Calculated properties

C22H18Cl2N2Pd (P-1, no. 2)
functional: r2SCAN+D3(BJ)
atomic volume: 10.1 Å³ per atom
measured: volume = 11.11 Å³/atom (200 K, diffraction)